Simulation summary

With r2SCAN+D4, we obtain for SbTe (space group P-3m1, No. 164) an average volume per atom of 32.7 Å3/atom.

With DFT (r2SCAN), we obtain for Pt2IrNi4Nb3 (space group C2/m, No. 12) an average volume per atom of 13.9 Å3/atom.

Calculations on Pb2ThO4 (space group I4/mmm) with DFT (r2SCAN) yield an average volume per atom of 18.4 Å3/atom.

Calculations on AcCrHO2 (space group P42/mnm) with r2SCAN+rVV10 yield a density of 8.40 g/cm3, a decomposition energy (negative if stable) of 137 meV per atom and a cohesive energy of 5.35 eV/atom.

Calculations on FeMn3Lu2B4 (space group P4_2/mcm, No. 132) with DFT (r2SCAN) yield a maximum local moment m_max of 2.64 Bohr magnetons, a μ_0M of 0.00 T, an absolute spin polarisation at the Fermi level of 0.0 % and a lowest energy among non-FM spin configurations, referenced to FM of -55 meV per magnetic atom.

Calculations on BiY2Sm2Sb (space group I4mm, No. 107) with DFT (r2SCAN) (remark: 4f moments left out) yield a maximum local moment m_max of 0.47 Bohr magnetons, a μ_0M of 0.18 T, an absolute spin polarisation at the Fermi level of 9 % and a lowest energy among non-FM spin configurations, referenced to FM of 5 meV per magnetic atom.

Calculations on Ru2SrSi2 (space group I4/mmm, No. 139) with DFT (r2SCAN) yield a density of 6.26 g/cm3, a cohesive energy of 5.48 eV/atom and a density of states at the Fermi energy of 0.36 per eV per atom.

Calculations on FeNiKF6 (space group Imma, No. 74) with r2SCAN+U yield a theoretical energy gap of 2.48 eV.

Calculations on CuFeCl4 (space group P-42c) with r2SCAN+rVV10 yield a net magnetization of 0.00 μB/atom.

With DFT (r2SCAN), we obtain for Hg2BaAs2 (space group P-3m1, No. 164) a net magnetization of 0.00 μB/atom.

Calculations on TiZnLi2O4 (space group I-4, No. 82) with DD-r2SCANH with spin-orbit coupling yield a theoretical energy gap of 7.37 eV.

With hybrid DFT (HSE06), we obtain for InO(OH) (indium oxyhydroxide) (space group Pmn2_1, No. 31) a theoretical energy gap of 3.44 eV. In experiments on it, the optical gap is 3.7 eV (at an unstated temperature, by diffuse reflectance, on a powder).